Computed values

At the PET-OMAD-S+D3(BJ) (machine-learned potential) level, SrPbAsI (space group Pmm2, No. 25) shows a lowest optical phonon frequency at Γ (imaginary shown as negative) of -46.07 cm-1. According to PBE, hexagonal FeGe (magnetic moments reversed on every other (0001) plane) has a mean density of states in a window of roughly ±0.4 eV centred on E_F of 0.771 states/eV per atom and a largest local spin magnetic moment μ_spin of 1.412 μB. Experimentally, FeGe (B35-type hexagonal kagome (CoSn type), P6/mmm) has an ordered moment of 1.5 μB (single crystal, for Fe, neutron scattering). At the MACE-MPA-0 (machine-learned potential) level, Pb2HfTaO6 (space group P4/mmm) shows a K_0 of 168 GPa. According to PBE, La2YLuO6 (space group Pm, No. 6) has a theoretical energy band gap of 3.65 eV. At the PBEsol level, BiPb2NbO6 (space group Pmm2, No. 25) (remark: doubtful) shows a hole effective mass (harmonic mean over directions) of 1.501 m_e. According to PBE, KRuHf2O6 (space group C2/m, No. 12) has a mean distance d_avg of the 6 nearest atoms from the Ru site of 2.063 Å. According to vdW-DF2, fcc Pt has a K_0 of 151 GPa. In experiments on Pt (Fm-3m), the bulk modulus is 275.3 GPa. At the SevenNet-0 (machine-learned potential) level, Zr3NiSi4 (space group Pm) shows a K_0 of 141 GPa. At the LDA level, W2MoCrN4 (space group P-3m1, No. 164) (+1.5% [11-20] uniaxial strain) (remark: doubtful) shows an average volume per atom of 9.4 A^3/atom. At the r2SCAN+rVV10 level, InGaO3 II shows a CBM effective mass of 0.22 m_e. At the PBE level, LaYO3 (space group P3m1, No. 156) ((0001) plane strained biaxially by -1.2%) shows an average volume per atom of 15.1 A^3/atom. According to PBEsol, LuGa2AlO6 (space group Cm, No. 8) has a hole effective mass (harmonic mean over directions) of 0.901 m_e.